DFT results

BaMnF6 [R-3m]; r²SCAN; mean atomic volume: 13.8 Å³ per atom
HgGaAlSiAs4(001) surface [P-421m, tetragonal]; r²SCAN; surface formation energy: 0.79 J m⁻²
TlBa2NbO6 [Fm-3m, cubic]; HSE06; calculated bandgap: 3.82 eV
Sm7Mo7O30 [P-1, triclinic]; r2SCAN+U; bulk elastic modulus: 96 GPa
Mo2SeS3 [P3m1, trigonal]; HSE06+D3; calculated bandgap: 1.14 eV; vs measured: Mo2SeS3 (alloy, P63/mmc): optical gap = 1.79 eV (1 layer, photoluminescence)
CuBS2(210) surface [Pna21, orthorhombic]; r²SCAN (remark: may be polar); surface formation energy: 0.48 J m⁻²
Zr2OsPtSb2(101) surface [I-42d, tetragonal]; r²SCAN (remark: may be polar); surface formation energy: 1.83 J m⁻²
Cd3In2Si2P4S4 [P-4, tetragonal]; r2SCAN with the gap of HSE06, with independent particles; 633 nm k value of the film: 0.00; film RI at 633 nm: 2.83
Sr3LaAgMn2O9 [I4mm, tetragonal]; r2SCAN+U; calculated bandgap: 0.00 eV
MnTi2O4 [Fd-3m]; r²SCAN; rigidity modulus: 46 GPa; Young modulus: 128 GPa
SrCaMg4BiSb3 [P3m1, trigonal]; r²SCAN; theoretical density: 4.45 g/cc; decomposition energy (negative if stable): 3 meV atom⁻¹; E_coh: 2.93 eV/atom
Sr2AgSb [Fm-3m, cubic]; r2SCAN+rVV10; mean atomic volume: 30.6 Å³ per atom
SbS [P-3m1, trigonal], temperature: 300, doping: 20; scattering in proportion to the density of states in r2SCAN with spin-orbit coupling; n-type Seebeck coefficient S (n = 10²⁰ cm⁻³, T = 300 K, scattering rate ∝ DOS): -53 uV/K; thermoelectric power for 10²⁰ holes/cm³ at 300 K in the DOS scattering model: -67 uV/K
Mg3Ga2B10 [P6/mmm]; r²SCAN; magnetic moment per atom: 0.00 μB/atom
LiGaTi2O6 [P1, triclinic]; r²SCAN; formation energy: -2.79 eV/atom
alpha-La2S3; HSE06; calculated bandgap: 1.72 eV; vs measured: La2S3 (phase not stated): band gap = 2.91 eV
Ba2TaO4 [I4/mmm, tetragonal]; the bands' velocities (r2SCAN, with PBEsol's spin-orbit correction); r2SCAN plasma energy including any spin-orbit correction: 3.19 eV
NaPb2LaSe4(100) surface [Imma, orthorhombic]; r²SCAN; surface formation energy: 0.28 J m⁻²
MgGaAlO4 [P4122]; r²SCAN; bulk elastic modulus: 206 GPa
Hg2ZnTe3 [Imm2, orthorhombic], gap: G0W0, wavelength: 248, period: 100, width: 30, height: 150; r2SCAN with the gap of G₀W₀@r2SCAN, with independent particles; film RI at 248 nm: 2.54; 248 nm k value of the film: 1.78
KNaLi2Mg2Si2S8 [Pca21]; HSE06; calculated bandgap: 4.75 eV
Y3NTe3 [P21/c, monoclinic]; strained cells' levels (r2SCAN, without spin-orbit coupling); DP constant for holes: 1.0 eV
Nd2Ti2O7 [P21], temperature: 300; r²SCAN; c-axis lattice thermal conductivity at 300 K from the Boltzmann transport equation with r2SCAN: 1.97 W/m-K
c-Zr3N4 [I-43d, cubic]; Meep, on r2SCAN with the gap of HSE06; extinction ratio of the wire grid at 248 nm: 46.0 dB; TM transmittance of the wire-grid polarizer at 248 nm: 32 %
ScAlN2 [Pna21, orthorhombic]; at 0 K, r2SCAN; maximum rij^S: 2.51 pm/V; maximum clamped electro-optic figure of merit n³r: 29.8 pm/V; max. n³r^S/ε (ε parallel to the field): 1.99 pm/V
La2AuGe3 [P-6m2, hexagonal], spin-orbit: if heavy; Eliashberg theory (on r2SCAN's linear response, with PBEsol's spin-orbit correction); r2SCAN superconducting coherence length in the clean limit, including any spin-orbit correction: 87 nm; superconducting gap variation across the Fermi surface (r2SCAN, SOC-corrected where applicable): 77 %; λ × mean-squared phonon energy from r2SCAN (SOC correction included, if any): 129 meV²
MgAl(BO3)(CO3) [P2/c]; r2SCAN+rVV10; formation energy: -2.60 eV/atom
Sc2Mg12N3 [P-3m1, trigonal]; PBEsol; mean atomic volume: 18.5 Å³ per atom
ZnCo2Se4 [C2/m], (001) surface, no spin; r2SCAN+rVV10; surface formation energy: 0.53 J m⁻²
Li12MgZn12In4Ge16 [I-43m, cubic]; r²SCAN; formation energy: -0.13 eV/atom
Ba2CoReO6 [Fm-3m, cubic]; r²SCAN; theoretical density: 7.79 g/cc; E_coh: 5.68 eV/atom
La3In2Ga3O12 [Ia-3d, cubic]; r²SCAN; mean atomic volume: 13.6 Å³ per atom